Mn2Co3Al (Cmmm) by r²SCAN => maximum local moment m_max 2.95 μB, magnetization 1.38 T, unsigned degree of spin polarisation at E_F 66 %, energy by which FM order is favored over the best competing order 50 meV per magnetic atom
K3Ni2O4 (Cmcm) by r2SCAN+U+rVV10 (remark: the magnetic order is undecided) => maximum local moment m_max 0.76 μB, magnetization 0.08 T, energy by which FM order is favored over the best competing order 0.0 meV per magnetic atom
MgPd3P16F48 (F-43m) by r2SCAN+rVV10 (remark: the magnetic order is undecided) => maximum local moment m_max 0.06 μB, magnetization 0.02 T, unsigned degree of spin polarisation at E_F 100 %
SrCa7Ce8Re8H48 (F-43m) by r²SCAN (remark: the magnetic order is undecided) => maximum local moment m_max 0.96 μB, magnetization 0.12 T, energy by which FM order is favored over the best competing order 0.0 meV per magnetic atom
Ca4Fe9O17 (P1) by r2SCAN+U (remark: the magnetic order is undecided) => maximum local moment m_max 3.98 μB, magnetization 0.00 T, energy by which FM order is favored over the best competing order -96 meV per magnetic atom
Ba3O (Cmme) by r2SCAN+rVV10 (remark: the magnetic order is undecided) => maximum local moment m_max 0.32 μB, magnetization 0.06 T, unsigned degree of spin polarisation at E_F 37 %
orthorhombic BiCrO3 by r2SCAN+U+rVV10 => maximum local moment m_max 2.40 μB, magnetization 0.00 T, energy by which FM order is favored over the best competing order -33 meV per magnetic atom; vs experiment: BiCrO3 (C2/c): saturation moment per atom 0.01 μB (in a saturating field, approximate weak net moment of antiferromagnet, below 120 K); BiCrO3 (C2/c): ordered moment 2.55 μB (for Cr, by neutron diffraction)
Nb3SiTe6 (Pnma) by r2SCAN+rVV10 (remark: the magnetic order is undecided) => maximum local moment m_max 0.17 μB, magnetization 0.02 T, unsigned degree of spin polarisation at E_F 8 %, energy by which FM order is favored over the best competing order 0.0 meV per magnetic atom
Ti15WS32 (R-3m) by r2SCANh (remark: the magnetic order is undecided) => maximum local moment m_max 0.51 μB, magnetization 0.01 T
ScMo (Pm-3m) by r²SCAN => maximum local moment m_max 1.36 μB, magnetization 0.00 T, unsigned degree of spin polarisation at E_F 0.00 %, energy by which FM order is favored over the best competing order -16 meV per magnetic atom
Co2Ta9S6 (P-62m) by r2SCAN+rVV10 => maximum local moment m_max 0.72 μB, magnetization 0.00 T, unsigned degree of spin polarisation at E_F 0.00 %, energy by which FM order is favored over the best competing order -14.2 meV per magnetic atom
VTe2 (P-3m1) by r2SCAN+rVV10 => maximum local moment m_max 1.57 μB, magnetization 0.00 T, unsigned degree of spin polarisation at E_F 0.00 %, energy by which FM order is favored over the best competing order -6 meV per magnetic atom
MnFe4Ge (Cmmm) by r²SCAN (remark: the magnetic order is undecided) => maximum local moment m_max 3.22 μB, magnetization 0.00 T, unsigned degree of spin polarisation at E_F 0.00 %, energy by which FM order is favored over the best competing order -2 meV per magnetic atom
Ti16CoC8As7 (Amm2) by r²SCAN (remark: the magnetic order is undecided) => maximum local moment m_max 1.38 μB, magnetization 0.03 T, unsigned degree of spin polarisation at E_F 9 %
Hf15Ti16CoAl16 (P-3m1) by r²SCAN => maximum local moment m_max 1.87 μB, magnetization 0.00 T, unsigned degree of spin polarisation at E_F 0.00 %, energy by which FM order is favored over the best competing order -29 meV per magnetic atom
Sc2FeIr5B2 (P4/mbm) by r²SCAN => maximum local moment m_max 3.40 μB, magnetization 0.40 T, unsigned degree of spin polarisation at E_F 29 %, energy by which FM order is favored over the best competing order 11 meV per magnetic atom